compound, space group, system, functional, volume per atom [Å³/atom], experimental value
In2AsP, "P-4m2, no. 115", -, r²SCANh, 26.9, -
MgTi35 intermetallic, "P-6m2, no. 187", non-spin-polarized, DFT-r2SCAN, 17.4, -
Sc3TiO6, Ia-3, -, r²SCAN+rVV10, 11.6, -
Zn15Ba8GeO24, "Fmm2, no. 42", -, r²SCANh, 13.4, -
MnGa2, P4/mmm, -, DFT-r2SCAN, 16.3, -
PbZrF6 (lead zirconium fluoride), "C2/m, no. 12", -, DFT-r2SCAN, 13.9, -
Ru15InB24 (ruthenium indium boride), "P3m1, no. 156", -, DFT-r2SCAN, 9.6, -
WRu2 intermetallic, "Immm, no. 71", -, DFT-r2SCAN, 14.4, -
Y3MgRu2 intermetallic, "P4/mmm, no. 123", -, DFT-r2SCAN, 22.6, -
Nb11Ga4 intermetallic, "P2/m, no. 10", -, DFT-PBEsol, 16.8, -
Sc5Ga2Sb2 (scandium gallium antimonide), "Cmce, no. 64", -, DFT-r2SCAN, 22.2, -
hexagonal TiB2, -, non-spin-polarized, DFT-r2SCAN, 8.5, TiB2 (P6/mmm): volume 8.59 Å³/atom (diffraction)
Na3SiTe3, P21/c, -, r²SCAN+rVV10, 30.4, volume 30.87 Å³/atom (diffraction)
Nd8SrAg7Cs16Br48, "Fm-3m, no. 225", -, HSEsol, 37.0, -
NaFeAs2O7, C2, -, r²SCAN+U, 12.3, -
RbCuZrTe3 (rubidium copper zirconium telluride), "Cmcm, no. 63", -, r²SCAN+rVV10, 30.4, -